With DFT-PBEsol, we obtain for PtCu [P-6m2] (on the lattice of AlCu) a resistivity from phonons at 300 K (in the basal plane) of 4.047 μΩ cm, a resistivity from phonons at 300 K (along c) of 11.07 μΩ cm, an electron-phonon coupling constant λ of 0.185 and an electrons' mean free path at 300 K of 17.82 nm.
Calculations on InBPSb [R3m, No. 160] (+3% biaxial strain in the (0001) plane) with PET-OMat-S (machine-learned potential) yield an energy relative to the unstrained cell of 17.21 meV/atom and a mean in-plane stress, positive in tension of 3.902 GPa.
Calculations on rock-salt magnesium sulfide with DFT-PBEsol yield a Poisson's ratio (Hill average) of 0.216, a longitudinal speed of sound in a polycrystal of 7.504 km/s, a transverse speed of sound in a polycrystal of 4.517 km/s and an elastic Debye temperature of 574.3 K.
With DFT (LDA), we obtain for MgAgAs-type LuNiSb a volume of 19.0 Å³/atom. Experimentally, it has a volume of 20.04 Å³/atom (diffraction).
With SevenNet-l3i5 (machine-learned potential), we obtain for WMo3 [P2/m, No. 10] a volume of 16.0 Å³/atom.
With DFT-PBEsol, we obtain for SrMg2Bi2 [P-3m1, No. 164] a volume of 31.4 Å³/atom.
Calculations on Ta3Ru2Al [P4/mmm, No. 123] with PET-OMat-S (machine-learned potential) yield a lowest optical phonon at the zone centre (negative if imaginary) of 75.75 cm⁻¹.
With DFT-PBEsol, we obtain for NbIn [Pm-3m, No. 221] a density of 9.111 g/cm³, a mean distance to the nearest neighbour of 2.908 Å, a mean distance from Nb to its 8 nearest neighbours of 2.908 Å and a mean distance from In to its 8 nearest neighbours of 2.908 Å.